Computed values

crystal  symmetry  case  functional  remark  result  experiment
Ga1 Li1 Se2  R3m  (11-20) facet, 4.1 Å slab  optB88-vdW  -  theoretical band gap 2.6 eV  bulk Ga1 Li1 Se2 (Pna21): band gap = 3.65 eV (single crystal, 298 K)
ordered W0.5Mo0.5O3  P4mm  neutral vacant W site, 32-atom supercell  PBE  -  mean outward shift of the defect site's first shell of neighbours -0.006 Å; largest shift of a host atom 0.282 Å  -
orthorhombic Cu2GeSe3  -  (100) facet, 8.1 Å slab  r2SCAN  doubtful  density of states within about 0.2 eV of the Fermi level 0.123 states/eV per atom  -
Au1 Cu1 Sn8  C222  -  PET-MAD-S 1.6 (machine-learned potential)  -  lowest optical phonon at the zone centre (negative if imaginary) 33.04 cm⁻¹  -
HfSSe  P2/m  sheet, 1 layer  PET-OMat-S+D3(BJ) (machine-learned potential)  -  cleavage energy 0.4 J/m²  -
Al1 In1 S4 Zn1  R3m  -  PBE  -  mean electron mass 0.16 electron masses  -
ordered SnS1.5Te0.5  P3m1  neutral S-on-Sn antisite defect (next to 6 S), 24-atom supercell  PBE+D3(BJ)  -  mean outward shift of the defect site's first shell of neighbours -0.028 Å; largest shift of a host atom 0.296 Å  -
ordered Ga0.25Al0.75P0.25As0.75  Cm  (010) facet, 6.0 Å slab  PBE  -  mean distance to the nearest neighbour 2.418 Å; distance between the film's outermost nuclei 4.528 Å; shortest distance between two atoms 2.343 Å  -
ordered Ga0.5Al0.5As0.5Sb0.5  P3m1  (11-20) facet, 8.5 Å slab  HSEsol  -  theoretical band gap 1.7 eV  -
ordered PtGe0.5Si0.5  P21/m  -  PET-OMAD-S (machine-learned potential)  -  energy of formation -0.6 eV per atom  -
Be1 S3 Se1 Zn3  P3m1  (11-20) facet, 3.7 Å slab  PBE+D3(BJ)  doubtful: it includes the strain energy of another functional's geometry  surface energy 0.5 J/m²  -
GaAl3AsSb3  R3m  (11-20) surface, 8.6 Å film  r2SCAN+rVV10  doubtful: it includes the strain energy of another functional's geometry  surface energy 0.7 J/m²  -
ordered Ga0.2Al0.8Sb  Imm2  (100) facet, 4.4 Å slab  PET-OMAD-S+D3(BJ) (machine-learned potential)  -  surface energy 0.8 J/m²  -
La3Y  P63/mmc  (0001) surface, 6.0 Å film  PBE  -  work function 3.2 eV  -
orthorhombic GeS  Pnma  sheet, 3 layers  LDA  doubtful  hole mass (harmonic mean over directions) 2.031 m_e  -
Al2 Nb1 Ru4 Ti1  R-3m  neutral Nb-on-Ti antisite defect, 32-atom cell, μi = μi(pure element)  r2SCAN  -  defect formation energy 0.3 eV  -
Ca1 Ga1 Ge1 H1  P3m1  Ga-site Sn, 1 in every 9 substituted  PBE  -  lattice constant a 4.202 Å; lattice constant c 4.828 Å; mean distance from the doped site to its nearest neighbour 1.970 Å; change in volume per atom 2.075 %  -
Ge1 O3 Ti1  -  2D slab  LDA  -  electron affinity 4.2 eV  -
C1 N1 Ti2  C2/m  N-site O, 12.5% O-doped  r2SCAN+D3(BJ)-ATM  -  density of states within about 0.4 eV of the Fermi level 0.316 states/eV per atom  -
Bi1 Cu1 O1 Te1  P4/nmm  (100) facet, 8.1 Å slab  PBE  -  mean distance to the nearest neighbour 2.351 Å; distance between the film's outermost nuclei 6.339 Å; shortest distance between two atoms 2.128 Å  -
alpha-PbO2-type GeO2  Pbcn  Ge-site Ag, 12.5% Ag-doped  rVV10  -  theoretical widest gap near the Fermi level 0.869 eV; theoretical gap between filled and empty levels 0.000 eV  undoped GeO2 (rutile, P42/mnm): band gap = 4.68 eV (10 K, optical absorption)
fluorite-type PtAl2  Fm-3m  neutral Al-on-Pt antisite defect, Al-rich case, periodic cell with 48 atoms  PBEsol  -  defect formation energy 0.1 eV  -
Cs2 Ni1 O2  I4/mmm  (110) facet, 12.3 Å slab  PBE  -  net moment 0.4 μB per atom  -
2H-AlN  -  Al-site Sc, 1 in every 18 substituted  PBEsol  doubtful  substitution energy 0.1 eV  -